DFT results

When MoAlB MAB phase is calculated with r2SCAN+D3(BJ), the density of states within about 0.4 eV of the Fermi level is 0.200 states/eV per atom. We ran DFT-PBEsol on cubic ordered ZnSe0.75S0.25 (P-43m, No. 215) (remark: doubtful: it includes the strain energy of another functional's geometry) and found that its energy of mixing from ZnS and ZnSe in the F-43m structure is 7.287 meV/atom. When Sb substituting for Mo in WMoS4 (P-6m2) (under +2% of biaxial strain in the (0001) plane, 1 in 4) is calculated with PBE+D3(BJ) (remark: doubtful), the net spin moment of the cell is 0.926 μB and the largest spin moment on one atom is 0.191 μB. When Au substituting for Pb in cotunnite (PbCl2) (Pnma) (1 in 8) is calculated with mBJ, the net spin moment of the cell is 1 μB and the largest spin moment on one atom is 0.471 μB. We ran WC on the (0001) surface of hexagonal GeO2 (7.5 Å thin film) and found that its ionization potential is 8.17 eV. We ran DFT-PBE on the Mg_Li (q = 0) defect in rhombohedral LiMg2Pt (R-3m, No. 166) ((111) biaxial strain ε = +2%, 32-atom cell, relative to the pure elements) and found that its formation energy is 0.36 eV. Experimentally, GaP (wurtzite, P63mc) has a band gap of 2.13 eV (nanostructure, 4 K). We ran HSE06@PBE on the (11-20) surface of wurtzite GaP (5.7 Å thin film) and found that its theoretical smallest direct gap is 2.226 eV. When the (0001) surface of hexagonal-diamond Ge (P63/mmc) (6.6 Å film, hydrogen-capped) is calculated with DFT-PBEsol, the electron affinity is 3.99 eV. When an atomically thin sheet of monoclinic ZrPtSb2Br2 (Pm, No. 6) (1 ML) is calculated with DFT-PBE (remark: doubtful: the cells may differ in a second way, such as a distortion that only some of them made, so their differences needn't come from the stated change), the density of states within about 0.2 eV of the Fermi level is 0.563 states/eV per atom. When an atomically thin sheet of brucite MgH2O2 (5-layer) is calculated with MACE-MPA-0+D3(BJ) (machine-learned potential), the cleavage energy is 0.47 J/m². When monoclinic Tl2SrPbI6 (C2/m, No. 12) is calculated with DFT-PBE (remark: doubtful: it includes the strain energy of another functional's geometry), the formation energy is -1.10 eV per atom. We ran DFT-PBE on the V_Hf (q = 0) defect (next to 4 I and 4 Si) in tetragonal Hf2Si2PI (P4mm, No. 99) (24-atom supercell, elemental reference states) (remark: doubtful: it includes the strain energy of another functional's geometry) and found that its formation energy is 1.62 eV. We ran r2SCAN+rVV10 on the Au_Pt defect in trigonal Pt2Ga3 (P-3m1, No. 164) (1/12 substitution) (remark: doubtful) and found that its substitution energy is 1.26 eV. When the V_Ti (q = 0) defect (next to 2 Ge, 4 Si and 6 Ti) in monoclinic WTi3Si3Ge (Pm, No. 6) (32 atoms per supercell) is calculated with DFT-PBE, the density of states within about 0.4 eV of the Fermi level is 0.690 states/eV per atom. We ran DFT-PBEsol on the (010) surface of monoclinic PtGeO3 (Cc, No. 9) (17.6 Å thin film) and found that its mean distance to the nearest neighbour is 1.900 Å, its distance between the film's outermost nuclei is 16.26 Å and its shortest distance between two atoms is 1.817 Å. We ran DFT-PBE on the V_Zn (q = 0) defect in rhombohedral Zn2GaAl3O8 (R-3m, No. 166) (28 atoms per supercell) and found that its mean outward shift of the defect site's first shell of neighbours is 0.092 Å and its largest shift of a host atom is 0.111 Å. In experiments on ZnGeP2 (I-42d), the formation enthalpy is -96.7 kJ/mol. When chalcopyrite ZnGeP2 is calculated with r2SCAN+D3(BJ), the formation energy is -0.28 eV per atom. We ran DFT-PBEsol on the N_O defect (site 4 of 5) in monoclinic HfWO5 (Pm, No. 6) (x_N = 2.86%) (remark: doubtful: the cells may differ in a second way, such as a distortion that only some of them made, so their differences needn't come from the stated change) and found that its density of states within about 0.4 eV of the Fermi level is 0.092 states/eV per atom. Experiment gives the (001) surface of MgO (Fm-3m) a surface energy of 1.2 J/m² (rock-salt, (001) face). We ran PW91 on the (001) surface of MgO (Fm-3m) (10.5 Å film) and found that its surface energy is 0.91 J/m². When the B_C defect (site 3 of 3) in monoclinic Hf6C5 (C2/m, No. 12) (1/15 substitution) is calculated with DFT (r2SCAN), the lattice constant a is 5.698 Å, the lattice constant b is 9.847 Å, the lattice constant c is 5.694 Å, the mean distance from the doped site to its 6 nearest neighbours is 2.334 Å and the change in volume per atom is 0.742 %. We ran PW91 on the (11-20) surface of trigonal ordered Ga0.5Al0.5P (P3m1, No. 156) (5.8 Å thin film) (remark: doubtful: it includes the strain energy of another functional's geometry) and found that its surface energy is 0.83 J/m². In experiments on bulk CdSe (P63mc), the band gap is 1.74 eV (300 K). When the (11-20) surface of hexagonal CdSe (4.3 Å thin film) is calculated with BLYP+D3(BJ), the theoretical band gap is 2.24 eV. We ran DFT-PBE on the (110) surface of tetragonal AlTaO4 (I4_1md, No. 109) (9.2 Å thin film) and found that its electron affinity is 4.87 eV. When an atomically thin sheet of monoclinic InGa2Se2S (Cm, No. 8) (1 ML) is calculated with PET-OMAD-S+D3(BJ) (machine-learned potential), the cleavage energy is 0.46 J/m². Experiment gives the (110) surface of AlSb (F-43m) an ionisation energy of 5.22 eV (single crystal, (110) face, 2e+17 carriers per cm³, 300 K, p-type, photoemission threshold). We ran HSEsol on the (110) surface of AlSb (F-43m) (6.5 Å film) and found that its ionization potential is 5.30 eV. We ran DFT (LDA) on the (11-20) surface of trigonal AgInSe2 (P3m1, No. 156) (6.4 Å thin film) and found that its electron affinity is 4.76 eV. When an atomically thin sheet of NbW3S4Se4 is calculated with DFT (r2SCAN), the work function is 5.65 eV. When the (010) surface of TaWSi4 (Cmmm) (4.0 Å film) is calculated with DFT-PBEsol, the mean distance to the nearest neighbour is 2.500 Å, the distance between the film's outermost nuclei is 2.455 Å and the shortest distance between two atoms is 2.455 Å. We ran GFN1-xTB (tight binding) on Al substituting for Si (next to 3 C) in Si3C (R3m) (1 in 21) and found that its density of states within about 0.4 eV of the Fermi level is 0.168 states/eV per atom. We ran DFT-PBE on the V_Cr (q = 0) defect in rhombohedral CrFeO3 (R-3, No. 148) (40 atoms per supercell) and found that its net spin moment of the cell is 18 μB and its largest spin moment on one atom is 3.797 μB. We ran DFT (LDA) on chalcopyrite CuBSe2 (I-42d, No. 122) and found that its lattice constant a is 5.197 Å, its lattice constant c is 9.604 Å, its density is 5.949 g/cm³, its mean distance to the nearest neighbour is 2.136 Å and its mean distance from B to its 4 nearest neighbours is 2.069 Å. We ran DFT-PBE on orthorhombic TaNbAsP (Imm2, No. 44) and found that its volume is 16.8 Å³ per atom.